Q: What does r2SCAN+rVV10 give for CdZnI4 [Pm]?
A: The formation energy is -0.64 eV/atom.

Task: estimate the DFT-r2SCAN result for monoclinic CrMn3Li2O8 [C2/m].
Answer: theoretical band gap 0.52 eV

Task: estimate the DFT-PBE result for Mn2NiAl [Pmma].
Answer: largest atomic moment 2.60 μB, magnetisation 0.00 T and size of the spin polarisation at Fermi level 0.0 %

Q: What does DFT-r2SCAN give for rhombohedral TcKF6 [R-3]?
A: The density is 3.57 g/cm³, the energy above competing phases is -44 meV/atom and the cohesive energy is 4.15 eV/atom.

Q: What does r2SCAN+rVV10 give for triclinic ordered ThBr0.5Cl3.5 [P1]?
A: The formation energy is -2.51 eV/atom.

As measured, PI3 (P63) has a formation enthalpy of -10.9 kcal/mol (298 K, relative to white phosphorus).
Task: estimate the HSE06+D3 result for hexagonal PI3 (phosphorus triiodide) [P6_3].
Answer: formation energy -0.03 eV/atom

Task: estimate the DFT-r2SCAN result for triclinic NiCuNa4S4 [P-1].
Answer: net magnetic moment 0.00 μB/atom

Q: What does DFT-r2SCAN give for orthorhombic TaHf2LuO8 [Cmc2_1]?
A: The formation energy is -3.62 eV/atom.

Task: estimate the rev-vdW-DF2 result for monoclinic KAsSeS [Cc].
Answer: theoretical band gap 1.41 eV

Task: estimate the DFT-PBE result for cubic Sn2Pd3RhGd2 [Pn-3m].
Answer: shear modulus 21.9 GPa and Young's modulus 62 GPa

Q: What does DFT-r2SCAN give for trigonal La8Sb3I8 [P-3m1]?
A: The net magnetic moment is 0.00 μB/atom.

Q: What does DFT-PBE give for MgZrS2 [P63/mmc]?
A: The density is 4.18 g/cm³, the energy above competing phases is 70 meV/atom and the cohesive energy is 4.94 eV/atom.

Q: What does AFQMC on cohesion (with the RPA's size correction) give for monoclinic AlGaO3?
A: The cohesive energy by AFQMC is 5.70 eV per atom and the share of the cohesive energy that comes from correlation is 33 %.

Task: estimate the DFT-PBE result for half-Heusler IrTiAs.
Answer: theoretical least direct gap 0.67 eV

Measurements on Cs2CeCl6 (P-3m1) find a volume of 32.48 Å³/atom (diffraction).
Task: estimate the r2SCAN+rVV10 result for trigonal Cs2CeCl6 (cesium hexachlorocerate(IV)) [P-3m1].
Answer: volume 31.7 Å³/atom

Task: estimate the DFT-r2SCAN result for CsCr5Te8 [C2/m].
Answer: formation energy -0.59 eV/atom

Q: What does r2SCAN+U+rVV10 give for Cs3Mn2F9 [C2] (remark: the magnetic order is undecided)?
A: The largest atomic moment is 3.21 μB, the magnetisation is 0.37 T and the lead of parallel spins over the best other order is 0.0 meV per magnetic atom.

Q: What does DFT-r2SCAN give for zircon gadolinium vanadate (element: Li)?
A: The theoretical band gap once filled with Li is 0.82 eV.

Task: estimate the DFT-PBE result for monoclinic SnAgF8 [C2/m].
Answer: net magnetic moment 0.00 μB/atom

Q: What does DFT-r2SCAN give for trigonal Pt2RhCe [P3_121]?
A: The volume is 17.3 Å³/atom.

Task: estimate the DFT-r2SCAN result for half-Heusler NiTiSi.
Answer: formation energy -0.82 eV/atom

Q: What does r2SCAN+U give for tetragonal FeNiNa2O4 [I-4]?
A: The largest atomic moment is 3.67 μB, the magnetisation is 0.22 T and the lead of parallel spins over the best other order is -249 meV per magnetic atom.

Q: What does DFT-r2SCAN give for hexagonal Ir2RhTh3P3 [P6_3/mmc]?
A: The density is 11.85 g/cm³, the energy above competing phases is 8 meV/atom, the cohesive energy is 6.70 eV/atom and the states at Fermi level is 0.37 per eV per atom.

Task: estimate the DFT-r2SCAN result for CaAcF5 [P4/mmm].
Answer: formation energy -4.39 eV/atom